DFT results

## LiCaN (space group Pnma), +2% biaxial strain in the (001) plane
DFT (PBEsol) results
lattice parameter along the a axis: 8.581 angstrom
length of lattice vector b: 3.702 angstrom
unit-cell edge length c: 5.408 angstrom
calculated density: 2.359 g/cm3
mean nearest-neighbour distance: 2.205 angstrom
smallest first-neighbour distance of lithium: 2.089 angstrom
measured: LiCaN (Pnma): a = 8.493, b = 3.682, c = 5.55 Å (powder X-ray diffraction, on the paper's own axes)